* tetragonal MgZrN2 (No. 141): r2SCAN bulk modulus 198 GPa
* monoclinic MnFe5Al6 (No. 12): r2SCAN magnetic moment 0.00 μB per atom
* Ruddlesden-Popper Sr2TiO4: r2SCAN, harmonic top of the phonon spectrum by r2SCAN 822 cm⁻¹, lowest phonon among the waves that double the cell (negative if imaginary) by r2SCAN 71 cm⁻¹, ratio of the lowest phonon gap's upper edge to its lower (1 if there is no gap) by r2SCAN 1.01, harmonic heat capacity per volume at 298 K by r2SCAN 2.5 MJ/(m³·K)
* tetragonal Sc2Ni2Sn (No. 127): r2SCAN volume 16.8 Å³ per atom; vs experimental value: volume = 17.00 Å³/atom (diffraction)